{"formula": "BaCaPtSi3", "sg": "Fmmm", "xc": "r²SCAN", "bulk modulus [GPa]": 72}
{"formula": "Nb5In2Ga", "sg": "I4/mcm", "xc": "r²SCAN", "bulk modulus [GPa]": 158}
{"formula": "Na2PtF6", "sg": "P321", "xc": "r²SCAN", "bulk modulus [GPa]": 34}
{"formula": "La5Ni6In11", "sg": "Cmmm", "xc": "r²SCAN", "bulk modulus [GPa]": 80}
{"formula": "Sc4Sb3P", "sg": "Cmmm, no. 65", "xc": "r²SCAN", "bulk modulus [GPa]": 77}
{"formula": "ZnPt4Co", "sg": "P4/mmm, no. 123", "xc": "r²SCAN", "bulk modulus [GPa]": 233}
{"formula": "Ba2Mg2Sb3", "sg": "C2/m", "xc": "r²SCAN+rVV10", "bulk modulus [GPa]": 38}
{"formula": "Sc2GeN", "sg": "R-3m, no. 166", "xc": "r²SCAN", "bulk modulus [GPa]": 130}
{"formula": "B2O3", "sg": "P212121", "xc": "r²SCAN", "bulk modulus [GPa]": 178, "experimental value": "B2O3 (Cmc21): bulk modulus 169 GPa (powder, synchrotron X-ray diffraction in a diamond anvil cell)"}
{"formula": "HfRh2Cu", "sg": "P4/mmm", "xc": "r²SCAN", "bulk modulus [GPa]": 209}
{"formula": "Ag2RhMg3", "sg": "P4/mmm, no. 123", "xc": "r²SCAN", "bulk modulus [GPa]": 83}
{"formula": "NbVS4", "sg": "Pm", "xc": "r²SCAN+rVV10", "bulk modulus [GPa]": 49}
{"formula": "C10H20O2Si", "sg": "P-1, no. 2", "xc": "r²SCAN+rVV10", "bulk modulus [GPa]": 13}
{"formula": "RhBaKH6", "sg": "F-43m, no. 216", "xc": "r²SCAN", "bulk modulus [GPa]": 32}
{"formula": "CrMnP", "sg": "P-62m", "xc": "r²SCAN", "bulk modulus [GPa]": 79}
{"formula": "CoCs3Cl5", "sg": "I4/mcm, no. 140", "xc": "r²SCAN+U+rVV10", "bulk modulus [GPa]": 16}